Computed values

rhombohedral CuAgBaSi (R3m)
functional: PET-MAD-S 1.6 (machine-learned potential)
remark: without LO-TO splitting
maximum zone-center phonon frequency (no LO-TO splitting): 255 cm-1

Sn2GeSi5 (Pmm2)
functional: HSE06
m$_{e}$*: 0.27 m_e

rhombohedral Bi$_{4}$Ir$_{4}$TeSe$_{3}$ (R3)
functional: optB88-vdW
Θ$_{D}$ (elastic): 269.1 K

BaSi2 (P6/mmm), -1% uniaxial strain along [11-20]
functional: HSE06
N(E) within ~0.2 eV of E$_{F}$: 0.493 states/eV per atom
average Fermi velocity: 7.041 10⁵ m/s
strain-induced change in total energy: -0.050 meV per atom
uniaxial normal stress (compression negative): -0.267 GPa

orthorhombic ordered Ba$_{0.5}$Sr$_{0.5}$O$_{2}$ (Cmmm)
functional: r2SCAN+D3(BJ)
mean clamped-ion dielectric constant: 3.236
static refractive index n(0) averaged over directions: 1.799

TiTaNi2Al4 (Pmm2), -3% uniaxial strain along [001], other dimensions held
functional: optPBE-vdW
N(E) within ~0.2 eV of E$_{F}$: 0.718 states/eV per atom
strain-induced change in total energy: 9.866 meV per atom
uniaxial normal stress (compression negative): -7.322 GPa

orthorhombic Bi$_{3}$Zn$_{4}$Ba$_{2}$P (C222), +3% biaxial strain in the (001) plane
functional: SOGGA
calculated band gap: 0.0 eV

FeSi-type ruthenium monosilicide, -1% uniaxial strain along [110]
functional: HSE06
calculated smallest valence-to-conduction band gap at the same k-point: 0.866 eV
strain-induced change in total energy: 1.404 meV per atom
uniaxial normal stress (compression negative): -3.523 GPa
measured: unstrained RuSi (P213): band gap = 0.31 eV (activated resistivity)

cubic SnCu$_{4}$Mg (F$\bar{4}$3m), +2% biaxial strain in the (001) plane
functional: LDA
N(E) within ~0.2 eV of E$_{F}$: 0.151 states/eV per atom
strain-induced change in total energy: 6.625 meV per atom
mean in-plane normal stress in the tension-positive convention: 3.859 GPa

LuYLi6As4 (C2/m, No. 12), ε_biax = +1% in the (100) plane
functional: r²SCAN
minimum optical phonon frequency ω$_{min}$ at the Γ point (imaginary modes negative): 81.86 cm-1

InGa3PSb2As (Pmm2)
functional: SevenNet-l3i5 (machine-learned potential)
remark: without LO-TO splitting
maximum zone-center phonon frequency (no LO-TO splitting): 317 cm-1

tetragonal GaAuTe$_{2}$ (I$\bar{4}$2d), on the lattice of AgGaTe2
functional: r²SCAN
average nearest-neighbor distance ⟨d$_{NN}$⟩: 2.694 Å
⟨d⟩ from the Au site to its 4 NNs: 2.752 Å

tetragonal Al$_{2}$GaInP$_{4}$ (P$\bar{4}$2m), +2.4% uniaxial strain along [001], other dimensions held
functional: GFN1-xTB (tight binding)
minimum optical phonon frequency ω$_{min}$ at the Γ point (imaginary modes negative): 73.82 cm-1

ZnHfN2 (P3m1), +1.5% uniaxial strain along [0001]
functional: GW (G₀W₀@r2SCAN)
calculated smallest valence-to-conduction band gap at the same k-point: 3.453 eV

orthorhombic ordered CdS$_{0.6}$Te$_{0.4}$ (Imm2)
functional: PET-OMat-S (machine-learned potential)
remark: without LO-TO splitting
maximum zone-center phonon frequency (no LO-TO splitting): 273 cm-1

monoclinic Ga$_{3}$AlGeO$_{8}$ (Cm)
functional: PBEsol
isotropic aggregate V$_{P}$: 7.235 km/s
transverse acoustic velocity v$_{T}$ in polycrystalline form: 3.958 km/s
Θ$_{D}$ (elastic): 597.6 K